First-principles data

Formula & Symmetry & System & Theory & Theoretical band gap [eV] & measured \\
\hline
Sc2RhGa3 & P63/mmc & - & HSE12s & 0.0 & - \\
rock-salt PuSb & - & - & HSEsol & 0.0 & - \\
monoclinic VNaCs2O4(010) & P21/m & 15.3 Å thick film & vdW-DF-cx & 3.6 & - \\
cubic ThCs2Cl6(111) & Fm-3m & 12.3 Å thick film & HSE & 6.7 & - \\
tetragonal HfGeS(100) & P4/nmm & 3.6 Å thick film & r²SCAN & 0.0 & - \\
orthorhombic GaNi5Ir2 & Fmmm & - & vdW-DF2 & 0.0 & - \\
rhombohedral PtSnTiS6 & R3 & - & HSE06+D3 & 1.6 & - \\
Rh5Ni & - & (110) film, about 8 Å thick ({100} on the underlying cubic axes), with Pd for the outermost Ni & HSE & 0.0 & - \\
Sn2PtSe4S2 & C2/m & - & HSE06+D3 & 1.4 & - \\
scheelite-type VLuO4(101) & - & 13.5 Å thick film & HSE & 4.5 & bulk VLuO4 (I41/amd): band gap = 3.76 eV (optical absorption) \\
hexagonal CuAu5(10-10) & P-62m & 4.2 Å thick film & HSE & 0.0 & - \\
Ta4AlGe & I422 & - & r2SCAN+D3(BJ) & 0.0 & - \\
TiNiSi2 & P4/nmm & (101) surface, 9.8 Å film & LDA & 0.0 & - \\
orthorhombic AuPdMg3(010) & Cmcm & 7.9 Å thick film & r2SCAN+rVV10 & 0.0 & - \\
orthorhombic AgPd5(010) & Cmmm & 11.7 Å thick film & HSE & 0.0 & - \\
tetragonal AlWNbTi(110) & P4mm & 11.5 Å thick film & LDA & 0.0 & - \\